indium aluminum nitride (InAl<sub>2</sub>N<sub>3</sub>) (P3m1, #156)
functional: DFT-PBEsol
remark: doubtful
harmonic average of the effective mass of holes over crystal directions: 0.536 m0

intermetallic Ti<sub>2</sub>Cd (I4/mmm, #139), +1.6% biaxial strain in the (001) plane
functional: DFT-PBEsol
ρ(300 K): 43 μΩ·cm

wurtzite MgSe (P6<sub>3</sub>mc, #186), +1% biaxial strain in the (0001) plane
functional: PET-OMat-S+D3(BJ) (machine-learned potential)
E<sub>strain</sub>: 1.152 meV/atom
⟨σ<sub>∥</sub>⟩ (tension positive): 0.722 GPa

NbMoCSi (P3m1)
functional: DFT-PBEsol
elastic stiffness coefficient c<sub>13</sub>: 176.5 GPa
elastic stiffness coefficient c<sub>33</sub>: 431.8 GPa
elastic stiffness coefficient c<sub>44</sub>: 163.8 GPa
intraband plasma frequency ω<sub>p</sub> (isotropic average): 3.656 eV
basal-plane Drude plasma energy ħω_p: 3.588 eV
bare c-axis plasma frequency ω<sub>p</sub>,c: 3.790 eV

chalcopyrite CuGaSe2 (I-42d)
functional: DFT (LDA)
average volume per atom: 21 Å^3/atom
experimental value: volume 21.76 Å³/atom (293 K, diffraction)

zincite (ZnO), +0.75% uniaxial strain along [0001]
functional: Tersoff (force field)
frequency of the lowest Γ-point optical mode (negative values denote imaginary frequencies): 91.89 1/cm

zincblende SiC, -1.2% uniaxial strain along [110]
functional: PET-MAD-S 1.6 (machine-learned potential)
mean phonon thermal conductivity κ<sub>ph</sub> at a temperature of 300 K: 489.4 W/mK
isotopically pure lattice thermal conductivity κ<sub>pure</sub> at room temperature, averaged over x, y and z: 560.6 W/mK
experimental value: unstrained SiC (β (3C), F-43m): thermal conductivity 490 W/(m K) (single crystal, 300 K)

KMgAs (P4/nmm)
functional: hybrid DFT (HSE06)
calculated E<sub>g</sub>: 2.0 eV

intermetallic LaPd<sub>2</sub>Pb (P4/mmm, #123)
functional: optB88-vdW
E<sub>form</sub>: -0.5 eV per atom

RbBr (Fm-3m), on the lattice of RbI
functional: DFT (LDA)
Poisson's ratio (Hill): 0.138
longitudinal sound speed in the polycrystalline material: 2.113 km s⁻¹
shear sound speed (polycrystalline): 1.369 km s⁻¹
Debye temperature from elastic constants: 125.4 K
experimental value: unstrained RbBr (NaCl structure, Fm-3m): longitudinal speed of sound 2.587 km/s (polycrystal, derived from elastic constants and density, VRH average), transverse speed of sound 1.382 km/s (polycrystal, derived from elastic constants and density, VRH average); unstrained RbBr (phase not stated): Debye temperature 130 K (100 to 300 K, calorimetric, chosen to fit specific heat at 100-300 K); unstrained RbBr (rock salt, Fm-3m): Poisson's ratio 0.301 (single crystal, 300 K, Hill average of measured single-crystal constants, ultrasonic pulse)

half-Heusler ZrCoAs
functional: HSEsol
calculated min. direct gap: 2.728 eV

calcium antimonide (Ca<sub>3</sub>Sb<sub>2</sub>) (P-3m1, #164)
functional: DFT-PBEsol
electron band mass: 0.43 m0

TiSiC<sub>2</sub> (P3m1, #156), -2% uniaxial strain along [0001]
functional: DFT-PBEsol
harmonic average of the effective mass of holes over crystal directions: 0.323 m0
E<sub>strain</sub>: 1.564 meV/atom
applied uniaxial stress (σ > 0 for tension): -2.003 GPa

CsCl-type YCu
functional: AM05
average volume per atom: 20 Å^3/atom

intermetallic CoAl<sub>3</sub> (P4/mmm, #123)
functional: PET-OMat-S (machine-learned potential)
average volume per atom: 14 Å^3/atom

lead beryllium phosphide (PbBe<sub>2</sub>P<sub>2</sub>) (P-3m1, #164)
functional: DFT-PBEsol
E<sub>form</sub>: -0.1 eV per atom

B1 SrO, at 3 GPa
functional: PW91
calculated min. direct gap: 3.354 eV
experimental value: SrO (NaCl structure, Fm-3m) at ambient pressure: smallest direct gap 5.79 eV (2 K, at X)

vanadium tantalum nitride (VTaN<sub>2</sub>) (Imm2, #44)
functional: DFT-PBEsol
average volume per atom: 10 Å^3/atom

intermetallic MoRu<sub>3</sub> (P-6m2, #187)
functional: MACE-MPA-0 (machine-learned potential)
E<sub>form</sub>: 0.0 eV per atom

thallium lithium antimonide (TlLi<sub>2</sub>Sb) (Fm-3m, #225)
functional: r2SCAN+D3(BJ)
E<sub>form</sub>: -0.5 eV per atom

C54 TiSi<sub>2</sub>
functional: DFT-PBEsol
remark: without LO-TO splitting
highest Γ-point phonon frequency: 441 1/cm

tungsten tantalum carbide (W<sub>2</sub>TaC<sub>3</sub>) (P-6m2, #187)
functional: DFT (r2SCAN)
ρ(300 K): 28 μΩ·cm

rocksalt MgS, +2% uniaxial strain along [001]
functional: DFT (r2SCAN)
E<sub>strain</sub>: 2.668 meV/atom
applied uniaxial stress (σ > 0 for tension): 2.362 GPa

L11 PtCu (R-3m, #166), at 5 GPa
functional: DFT-PBE
mean carrier speed at the Fermi energy: 7.747 10⁵ m/s
intraband plasma frequency ω<sub>p</sub> (isotropic average): 7.199 eV
basal-plane Drude plasma energy ħω_p: 8.055 eV
ρ × λ (directional average): 7.958 10⁻¹⁶ Ω m²
bulk resistivity × MFP, basal plane: 6.489 10⁻¹⁶ Ω m²
ρλ along the c-axis: 14.55 10⁻¹⁶ Ω m²

AlB2-type MgB<sub>2</sub>
functional: DFT-PBEsol
elastic stiffness coefficient c<sub>44</sub>: 77.34 GPa
Poisson's ratio (Hill): 0.179
longitudinal sound speed in the polycrystalline material: 10.93 km s⁻¹
shear sound speed (polycrystalline): 6.837 km s⁻¹
Debye temperature from elastic constants: 1060 K
experimental value: Poisson's ratio 0.183 (ceramic, resonant ultrasound spectroscopy), Debye temperature 750 K (AlB2 type, calorimetric, specific heat)

inverse perovskite Sc<sub>3</sub>AlC
functional: PET-OMAD-S (machine-learned potential)
modulus of rigidity (Hill average): 81.84 GPa
E<sub>Hill</sub>: 191.7 GPa
elastic stiffness coefficient c<sub>11</sub>: 217.5 GPa
elastic stiffness coefficient c<sub>12</sub>: 36.97 GPa
elastic stiffness coefficient c<sub>44</sub>: 76.65 GPa
Poisson's ratio (Hill): 0.171

L10 AuCu
functional: DFT (r2SCAN)
electronic density of states near the Fermi level (within about 0.2 eV): 0.291 states/eV per atom
mean carrier speed at the Fermi energy: 11.76 10⁵ m/s
intraband plasma frequency ω<sub>p</sub> (isotropic average): 8.757 eV
basal-plane Drude plasma energy ħω_p: 8.828 eV
bare c-axis plasma frequency ω<sub>p</sub>,c: 8.615 eV
ρ × λ (directional average): 7.902 10⁻¹⁶ Ω m²

L10 TiAl
functional: DFT (r2SCAN)
remark: without LO-TO splitting
highest Γ-point phonon frequency: 316 1/cm

BeTe (F-43m)
functional: DFT-PBEsol
modulus of rigidity (Hill average): 41.23 GPa
E<sub>Hill</sub>: 100.9 GPa
elastic stiffness coefficient c<sub>11</sub>: 101.2 GPa
elastic stiffness coefficient c<sub>12</sub>: 40.55 GPa
elastic stiffness coefficient c<sub>44</sub>: 50.64 GPa
experimental value: BeTe (F-43m): C11 89 GPa (film, Raman frequencies of folded acoustic phonons)

RbCl (R-3m)
functional: DFT-PBEsol
modulus of rigidity (Hill average): 11.68 GPa
E<sub>Hill</sub>: 29.41 GPa
elastic stiffness coefficient c<sub>11</sub>: 35.01 GPa
elastic stiffness coefficient c<sub>12</sub>: 11.35 GPa
elastic stiffness coefficient c<sub>13</sub>: 14.60 GPa
elastic stiffness coefficient c<sub>33</sub>: 31.73 GPa
experimental value: RbCl (Fm-3m): Young's modulus 19 GPa (polycrystal, 298 K); RbCl (cubic, Fm-3m): shear modulus 7.5 GPa (293 K, polycrystalline average calculated from single-crystal elastic data)

rocksalt PbSe, -3% uniaxial strain along [001]
functional: DFT (LDA)
E<sub>strain</sub>: 12.59 meV/atom
applied uniaxial stress (σ > 0 for tension): -5.321 GPa

GaAlN2 (R3m), -1.6% biaxial strain in the (0001) plane
functional: PBE0@PBE
calculated min. direct gap: 4.794 eV